| Formula | Symmetry | System | Method | Result | experimental value |
|---|---|---|---|---|---|
| CaTaO₂N | #36 | - | r2SCAN meta-GGA | formation energy from the elements -2.61 eV/atom | - |
| Cs₂TlSbI₆ | #12 | - | r2SCAN+rVV10 | conduction-band density of states effective mass 0.35 m_e; effective electron mass mn* in the direction of lowest mass 0.17 m_e; electron effective mass in the heaviest direction 1.16 m_e; vertical energy gap from the conduction band edge to the next band up 0.12 eV; hole DOS mass 0.16 m_e; smallest principal effective mass of holes 0.14 m_e | - |
| ScRhH₃ | #63 | - | r2SCAN meta-GGA | magnetic moment 0.00 μB/atom | - |
| (HF)₃(NF₃) | #1 | gap: HSE06 | the Bethe-Salpeter equation (on r2SCAN's bands, from HSE06's gap) | excitation energy of the lowest bright exciton (using the HSE06 band gap) 3.82 eV | - |
| LiCaN | P42/mmc | - | HSE06 hybrid DFT | calculated smallest direct band-gap energy Eg,dir 2.46 eV | - |
| ullmannite-type NiSbSe | - | - | r2SCAN, for the best-conducting or the mean polarisation | lowest plasmon energy for the electric field along the most conductive direction or averaged over directions 19.34 eV | - |
| SrSn₂ | #63 | - | r2SCAN+rVV10, from the Fermi surface | average Drude plasma frequency 5.29 eV | - |
| SO₃ | #14 | - | r2SCAN+D4 | average volume per atom 13.0 Å³ per atom | volume 13.78 Å³/atom (diffraction) |
| InAlSiO4 | P63 | - | a calculation of effective masses (r2SCAN on HSE06's structure, without spin-orbit coupling) | smallest principal effective mass of holes 3.03 m_e; highest hole effective mass in any crystal direction 7.95 m_e; vertical energy spacing from the valence band edge to the next band below 0.13 eV; minimum CB to CB+1 separation ΔE_min around the CBM 0.85 eV; smallest energy separation to the next band among states near the valence band maximum 0.00 eV | - |
| TiPN₃ | #4 | - | r2SCAN meta-GGA | magnetic moment 0.00 μB/atom | - |
| ScZr₂ON₂ | #139 | - | DFT (PBE) | formation energy from the elements -2.13 eV/atom | - |
| Ba₂ZrTiO₆ | #99 | - | an optimally tuned hybrid with spin-orbit coupling | calculated E_gap 4.42 eV | Ba2ZrTiO6 (alloy, Pm-3m): band gap 3.3 eV (diffuse reflectance) |